{"compound": "Zn3SSeTe", "space_group": "P3m1, trigonal", "method": "DFT (PBE)", "lattice constant a [Å]": 4.086, "lattice constant c [Å]": 20.09, "density [g/cm³]": 4.969, "mean distance to the nearest neighbour [Å]": 2.466, "shortest distance from Se to its first shell of neighbours [Å]": 2.471, "longest distance from Se to its first shell of neighbours [Å]": 2.498}
{"compound": "alpha-trigermanium tetranitride", "method": "DFT (PBE)", "remark": "doubtful: it includes the strain energy of another functional's geometry", "formation energy [eV per atom]": 0.0, "experiment": "Ge3N4 (phase not stated): formation enthalpy -15.1 kcal/mol (298 K)"}
{"compound": "TiMoN2", "space_group": "P-6m2", "system": "on the lattice of ZrMoN2", "method": "TPSS", "density of states within about 0.2 eV of the Fermi level [states/eV per atom]": 0.505, "mean Fermi velocity [10⁵ m/s]": 3.499}
{"compound": "KBiHf2O6", "space_group": "Amm2, orthorhombic", "system": "+1.6% equibiaxial strain in (001)", "method": "DFT (PBE)", "remark": "doubtful", "electron effective mass [electron masses]": 1.16}
{"compound": "Ba2ZrTiO6", "space_group": "Fm-3m, cubic", "method": "DFT (PBEsol)", "formation energy [eV per atom]": -3.3}
{"compound": "calcium diiodide (CaI2)", "system": "freestanding sheet", "method": "PBE+D3(BJ)", "hole mass (harmonic mean over directions) [m_e]": 0.599}
{"compound": "LaAuCoGe2", "space_group": "I-4m2, tetragonal", "method": "DFT (LDA)", "density of states within about 0.2 eV of the Fermi level [states/eV per atom]": 0.730, "spin polarisation near the Fermi level [%]": -47.60, "largest spin moment on one atom [μB]": 1.144}
{"compound": "WIrO6", "space_group": "P4/mmm, tetragonal", "system": "+1% equibiaxial strain in (100)", "method": "DFT (PBE)", "theoretical band gap [eV]": 0.0}
{"compound": "cubic perovskite lanthanum aluminium oxide", "system": "-0.8% equibiaxial strain in (001)", "method": "r2SCAN+D4", "remark": "doubtful", "hole mass (harmonic mean over directions) [m_e]": 0.901}
{"compound": "disilicon hexabromide (SiBr3)", "space_group": "C2/m, monoclinic", "method": "DFT (LDA)", "remark": "without LO-TO splitting", "highest zone-center phonon [cm⁻¹]": 550}
{"compound": "zinc-blende cadmium(II) telluride", "method": "DFT (r2SCAN)", "volume [Å³ per atom]": 35, "experiment": "volume 34.01 Å³/atom (diffraction)"}
{"compound": "double perovskite Ba2CaTeO6", "system": "P = 3 GPa", "method": "DFT (PBE)", "lowest optical phonon at the zone centre (negative if imaginary) [cm⁻¹]": -55.06, "mean electronic relative permittivity": 3.978}